Calculated properties

With r2SCAN+rVV10, we obtain for K3TlNp2Se6 (C2/m) a volume per atom of 31 A^3/atom. Calculations on trigonal HfTlLiF6 (#163) with DFT (r2SCAN) yield a volume per atom of 17 A^3/atom. With DFT (r2SCAN), we obtain for La2ScPd3Al4 (P-4m2) a volume per atom of 21 A^3/atom. With DFT (r2SCAN), we obtain for rhombohedral Al4PtSi (#166) a volume per atom of 18 A^3/atom. With DFT (r2SCAN), we obtain for K3Al4(PO4)2F9 (P21/m) a volume per atom of 13 A^3/atom. In experiments on it, the volume is 12.53 Å³/atom (293 K, diffraction). With r2SCAN+rVV10, we obtain for LiCeBr5 (C2/c) a volume per atom of 34 A^3/atom. Calculations on orthorhombic Cu2RhNi5 (#71) with DFT (r2SCAN) yield a volume per atom of 11 A^3/atom. Calculations on rhombohedral GaAu2Ge (#160) with DFT (r2SCAN) yield a volume per atom of 19 A^3/atom. Calculations on tetragonal BiRh2La5 (#140) with DFT (r2SCAN) yield a volume per atom of 30 A^3/atom. Calculations on monoclinic Cs3AsBr6 (#14) with r2SCAN+rVV10 yield a volume per atom of 40 A^3/atom. Calculations on tetragonal Al4Ru5Fe (#123) with DFT (r2SCAN) yield a volume per atom of 13 A^3/atom. Calculations on orthorhombic C12H10Br2CdN4S4 (#18) with r2SCAN+rVV10 yield a volume per atom of 13 A^3/atom. With r2SCAN+rVV10, we obtain for Cs4Sr3Br10 (I4/mmm) a volume per atom of 42 A^3/atom. With DFT (r2SCAN), we obtain for trigonal HfSc2Ba3O9 (#164) a volume per atom of 15 A^3/atom. With r2SCAN+rVV10, we obtain for Cs2KIrI6 (Fm-3m) a volume per atom of 42 A^3/atom. Calculations on monoclinic C24H12Cl4O8S8 (#12) with r2SCAN+rVV10 yield a volume per atom of 13 A^3/atom. Calculations on RbCaFe2I8 (P1) with r2SCAN+U+rVV10 yield a volume per atom of 41 A^3/atom. With DFT (r2SCAN), we obtain for tetragonal Cu2ScCa (#123) a volume per atom of 19 A^3/atom. Calculations on Tl2PtBrCl3 (Amm2) with r2SCAN+rVV10 yield a volume per atom of 30 A^3/atom. With DFT (r2SCAN), we obtain for monoclinic W2PrRbO8 (#15) a volume per atom of 14 A^3/atom. With DFT (r2SCAN), we obtain for orthorhombic YP3O9 (#20) a volume per atom of 13 A^3/atom. In the lab, YP3O9 (P21/m) shows a volume of 14.33 Å³/atom (diffraction). With r2SCAN+U, we obtain for monoclinic NiHg4F10 (#12) a volume per atom of 14 A^3/atom. With DFT (r2SCAN), we obtain for La2Ni4ZnSn3 (P-4m2) a volume per atom of 20 A^3/atom. Calculations on schreibersite (NiFe2P) with DFT (r2SCAN) yield a volume per atom of 11 A^3/atom. With DFT (r2SCAN), we obtain for orthorhombic PdHf2Si2 (#71) a volume per atom of 16 A^3/atom. With DFT (r2SCAN), we obtain for SrPtGa6 (P4/mmm) a volume per atom of 19 A^3/atom. Calculations on WZn6 (Fm-3m) with DFT (r2SCAN) yield a volume per atom of 16 A^3/atom. With DFT (r2SCAN), we obtain for rhombohedral In2ZnSr4 (#166) a volume per atom of 37 A^3/atom. Calculations on LaScPt2Ge2 (P-3m1) with DFT (r2SCAN) yield a volume per atom of 20 A^3/atom. Calculations on NiTi6N3 (P21/m) with DFT (r2SCAN) yield a volume per atom of 12 A^3/atom. Calculations on rhombohedral Ga2Ag2Mg2Sr (#166) with DFT (r2SCAN) yield a volume per atom of 22 A^3/atom. Calculations on monoclinic Co2La8Ca (#12) with DFT (r2SCAN) yield a volume per atom of 33 A^3/atom.